Simulation summary

MoSeTe, isolated sheet, 2L, parallel, top-layer Se over bottom-layer Te; PBE+D3(BJ); calculated min. direct gap 0.835 eV
α-ZrSi [Pnma]; PBE; calculated bandgap energy 0.00 eV; vs expt.: band gap 0 eV (B27, metallic, no gap)
ordered ZnTe$_{0.25}$Se$_{0.25}$S$_{0.5}$ [P-4m2, No. 115], periodic 1/1 multilayer; Stillinger-Weber (force field); G$_{H}$ 35.17 GPa; Hill Young's modulus E$_{H}$ 93.41 GPa; elastic constant C$_{11}$ 153.2 GPa; elastic constant C$_{12}$ 59.39 GPa; elastic constant C$_{13}$ 70.35 GPa; elastic constant C$_{33}$ 112.7 GPa
NbSSe, sheet, two layers, turned 180°, Se over a hollow; LDA; DOS within ~0.2 eV of E$_{F}$ 0.855 states/eV per atom; interlayer binding energy of the bilayer 0.340 J/m^2
BaPbHfSnO$_{6}$ [P4/mmm, No. 123], periodic 2/2 multilayer; r2SCAN; mass density 8.726 g cm⁻³; mean NN distance 2.224 Å; length of lattice vector a 4.131 Å; lattice constant c 16.45 Å; average distance between Sn and its 6 nearest neighbours 2.059 Å; average distance between Hf and its 6 nearest neighbours 2.066 Å
Zn$_{3}$Cd$_{3}$S$_{2}$Se$_{2}$Te$_{2}$ [Pm, No. 6], periodic 1/1 multilayer; vdW-DF-cx; directional harmonic mean hole mass ⟨1/m$_{h}$*⟩⁻¹ 0.295 mₑ
WS$_{2}$, isolated sheet, bilayer, one layer rotated by 180°, S directly above W; PBE+D3(BJ); valence band maximum below the vacuum level 5.28 eV
HfSSe, sheet; PBE+D3(BJ); length of lattice vector a 3.669 Å; mean NN distance 2.584 Å; out-of-plane distance between the outermost atoms 3.032 Å
ZrTiSe4 [P-3m1]; r²SCAN+rVV10 (remark: doubtful: it includes the strain energy of another functional's geometry); formation energy -1.41 eV atom⁻¹
RuCoZnGe [F-43m, No. 216]; LDA (remark: doubtful: it includes the strain energy of another functional's geometry); formation energy -0.18 eV atom⁻¹
CuAlO$_{2}$ [P3m1, No. 156]; PBE; volume per atom 11.5 Å³ per atom; vs expt.: CuAlO2 (R-3m): volume 10.04 Å³/atom (diffraction)
GeSb2STe3, sheet; MACE-MPA-0 (machine-learned potential) (remark: doubtful: it includes the strain energy of another functional's geometry); formation energy -0.15 eV atom⁻¹
Cd4MgZnN4 [P4/mmm], 1 + 1 superlattice; SevenNet-l3i5 (machine-learned potential); volume per atom 15.5 Å³ per atom
GaS, sheet; PBE+D4; valence band maximum below the vacuum level 6.29 eV
PbSi$_{2}$Ge$_{3}$ [Imm2, No. 44]; LDA; formation energy 0.11 eV atom⁻¹
SnPtSe2S2 [Cm], 1 + 1 superlattice; rev-vdW-DF2; mass density 6.598 g cm⁻³; mean NN distance 2.491 Å; length of lattice vector a 12.89 Å; unit-cell edge length b 3.720 Å; lattice constant c 6.430 Å; lattice angle β of the conventional cell 119.0 °
LaScTaNbO$_{8}$ [Cm, No. 8], periodic 1/1 multilayer; SevenNet-l3i5 (machine-learned potential); G$_{H}$ 44.51 GPa; Hill Young's modulus E$_{H}$ 112.6 GPa; highest zone-center phonon frequency of the computed cell 885.2 cm^-1; Hill-averaged Poisson ratio 0.265; longitudinal wave speed c$_{L}$ in a polycrystal 4.910 km/s; transverse sound velocity v$_{t}$ of the polycrystalline aggregate 2.775 km/s
LiLaCdSb2 [Pmmm]; PBEsol; volume per atom 25.2 Å³ per atom
ordered Sn$_{0.5}$Ge$_{0.5}$S$_{0.25}$Se$_{0.25}$Te$_{0.5}$ [Pm, No. 6], periodic 4/4 multilayer; LDA; volume per atom 25.8 Å³ per atom
LiMg [P-6m2, No. 187], periodic 1/1 multilayer; LAK; volume per atom 21.2 Å³ per atom
PbI2, sheet, two layers, parallel, I over a deeper I; HSE03; calculated bandgap energy 2.98 eV
Cu$_{2}$ScGaO$_{4}$ [P-3m1, No. 164], periodic 1/1 multilayer; optB88-vdW (remark: doubtful: it includes the strain energy of another functional's geometry); formation energy -2.07 eV atom⁻¹
LaSiGe [P2/c], 2 + 2 superlattice; PET-MAD-S 1.6 (machine-learned potential); formation energy -0.71 eV atom⁻¹
PdPtGeSi [Pm], 1 + 1 superlattice; PBEsol; calculated bandgap energy 0.00 eV
ordered Hf$_{0.25}$Zr$_{0.25}$Ti$_{0.5}$N [P2/m, No. 10], periodic 2/2 multilayer; MACE-MPA-0 (machine-learned potential); G$_{H}$ 126.8 GPa; Hill Young's modulus E$_{H}$ 325.2 GPa; Hill-averaged Poisson ratio 0.282; longitudinal wave speed c$_{L}$ in a polycrystal 7.209 km/s; transverse sound velocity v$_{t}$ of the polycrystalline aggregate 3.974 km/s; Debye temperature (elastic) 594.8 K
C15 HfV$_{2}$ [Fd-3m, No. 227]; r2SCAN; formation energy 0.06 eV atom⁻¹
chalcopyrite AgInSe$_{2}$ [I-42d, No. 122]; r²SCAN+D3(BJ); volume per atom 27.6 Å³ per atom; vs expt.: volume 27.27 Å³/atom (diffraction)
Nb2TiCN2 [Pm]; optB88-vdW; DOS within ~0.4 eV of E$_{F}$ 0.460 states/eV per atom
ordered Hf$_{0.5}$Ti$_{0.5}$TaN$_{2}$ [Pmm2, No. 25], periodic 1/1 multilayer; PBE; DOS within ~0.4 eV of E$_{F}$ 0.407 states/eV per atom
PtSeTe [P3m1]; PBE (remark: doubtful: it includes the strain energy of another functional's geometry); formation energy -0.31 eV atom⁻¹
AuCu2 [P-3m1]; PBE; calculated bandgap energy 0.00 eV
tetragonal WSi$_{2}$ [I4/mmm, No. 139]; PBEsol; volume per atom 13.3 Å³ per atom; vs expt.: volume 13.48 Å³/atom (diffraction)